Computed values

Calculations on SrSO₄ (space group I4₁/amd) (at the lattice parameters of CaSO₄) with HSE yield a calculated minimum direct band gap of 8.591 eV. With r²SCAN+D3(BJ), we obtain for CsMgAgSe₂ (space group Cmme) (at the lattice parameters of CsMgAgS₂) a calculated minimum direct band gap of 2.506 eV. Calculations on CaWS₄ (space group I4₁/a) with HSE yield a calculated minimum direct band gap of 1.789 eV. With HSE, we obtain for BaCdBiF (space group P4/nmm) a calculated minimum direct band gap of 0.796 eV. Calculations on MgZn4O5 (space group I4/mmm) (+1.5% biaxial strain in the (100) plane) with HSE yield a calculated minimum direct band gap of 3.873 eV. In the lab, Zn0.8Mg0.2O (alloy, Fm-3m) shows a smallest direct gap of 4.73 eV (film, abstract says band gap). Calculations on NaScSSe (space group P3m1) with WC yield a calculated minimum direct band gap of 2.127 eV. With mTASK, we obtain for Ga₃TeSe₂ (space group Cm) a calculated minimum direct band gap of 2.008 eV. Calculations on Al₅P₂As₂Sb (space group Imm2) (pressurized to 4 GPa) with r²SCAN yield a calculated minimum direct band gap of 1.243 eV. With PBEsol+D3(BJ), we obtain for wurtzite CdSe ((10-10) plane strained biaxially by +0.5%) a calculated minimum direct band gap of 0.523 eV. When unstrained CdSe (hexagonal, P63mc) is measured, the band gap is 1.74 eV. With DD-PBE0, we obtain for PbZn₃SSe₃ (space group Pmm2) (at the lattice parameters of PbCd₃SSe₃) a calculated minimum direct band gap of 2.010 eV. With HISS, we obtain for YLuO₃ (space group Pnma) a calculated minimum direct band gap of 7.001 eV. With r²SCAN+D3(BJ)-ATM, we obtain for CsClF₆ (space group R-3) ((0001) plane strained biaxially by +1.6%, remaining dimensions unchanged) a calculated minimum direct band gap of 3.709 eV.